DFT results

hexagonal Ta₃VC₂ (No. 194) by MACE-MPA-0 (machine-learned potential) → Hill-averaged shear modulus GH 80.38 GPa, Young's modulus (Voigt–Reuss–Hill average) 218.4 GPa, elastic tensor component C11 398.9 GPa, elastic tensor component C12 230.2 GPa, elastic tensor component C13 170.5 GPa, elastic tensor component C33 382.9 GPa
h-BN (No. 194), -1.6% uniaxial deformation along [11̄00] by DFT (LDA) (remark: doubtful) → hole effective mass (harmonic mean over directions) 1.055 m_e
tetragonal W₇Mo (No. 115) by PET-MAD-S 1.6 (machine-learned potential) → E_f 0.11 eV per atom
Bi4SeTe5 (R-3m) by optB88-vdW → volume per atom 35.1 Å3/atom
Hg2NBr (R3m) by PET-OMat-S+D3(BJ) (machine-learned potential) → lowest ω_opt(Γ) (< 0 if imaginary) 16.05 cm⁻¹
rhombohedral InAlO₃ (No. 161), under biaxial strain of +3% in the (0001) plane by DFT-PBE → energy difference ΔE with respect to the unstrained lattice 23.90 meV/atom, ⟨σ∥⟩ (tension positive) 11.91 GPa
GdPt3 (Pm-3m) by DFT-PBEsol → mass per unit volume 18.15 g/cm^3, mean nearest-neighbour (NN) spacing 2.885 Å, a-axis lattice constant 4.080 Å, average of the 12 shortest interatomic distances from the Pt site 2.885 Å [experimental value: a = 4.091 Å (diffraction)]
h-MgO (P63/mmc), at 12 GPa by DFT-r2SCAN → lowest ω_opt(Γ) (< 0 if imaginary) 312.1 cm⁻¹
orthorhombic MgNi₂P (No. 62) by DFT-PBE → E_f -0.57 eV per atom
TiB (Pnma), +2.25% shear strain between [001] and [010] by DFT-PBEsol → electronic density of states near the Fermi level (within about 0.2 eV) 0.498 states/eV per atom, energy difference ΔE with respect to the unstrained lattice 3.382 meV/atom, σ_shear 4.628 GPa
monoclinic HfTiO₄ (No. 7), under biaxial strain of -1% in the (001) plane by DFT-PBE → longest O bond length in the first coordination shell 2.178 Å, relative change in the (001) interplanar spacing 0.986 %
monoclinic Ru₂GeSi (No. 4), under biaxial strain of +1.5% in the (001) plane by r²SCAN+rVV10 (remark: doubtful: the gap is so narrow that the bands may be crossed or inverted) → calculated smallest direct gap 0.312 eV [experimental value: unstrained RuSi0.5Ge0.5 (alloy, P213): band gap 0.2 eV (electrical transport)]
Ba3Al2Sn2 (Immm), +1.6% biaxial strain in the (001) plane by DFT-PBEsol → volume per atom 35.4 Å3/atom [experimental value: unstrained Ba3Al2Sn2 (Immm): volume 35.41 Å³/atom (diffraction)]
14H-SiC (P3m1), -1.6% biaxial strain in the (0001) plane by MACE-MPA-0 (machine-learned potential) → volume per atom 10.3 Å3/atom [experimental value: unstrained SiC (P3m1): volume 10.35 Å³/atom (diffraction)]
InSi2TaO8 (I-4m2) by SevenNet-0 (machine-learned potential) → volume per atom 10.9 Å3/atom
wurtzite CdS (P63mc) by DFT (LDA) → elastic tensor component C33 101.7 GPa, elastic tensor component C44 15.47 GPa, Poisson's ratio (Hill) 0.372, vL (polycrystal) 4.238 km s⁻¹, transverse sound velocity vt of the polycrystalline aggregate 1.914 km s⁻¹, θD^el 221.4 K [experimental value: C33 93.8 GPa (hexagonal, single crystal, constant electric field), C44 14.7 GPa (hexagonal, single crystal, 293 K, ultrasonic), Poisson's ratio 0.38 (hexagonal, 293 K, polycrystal average from single-crystal data), longitudinal speed of sound 4.5 km/s (single crystal, 300 K, piezoelectrically active mode), transverse speed of sound 1.76 km/s, Debye temperature 216 K (calorimetric, low-temperature limit, T = 0; Mn impurity present)]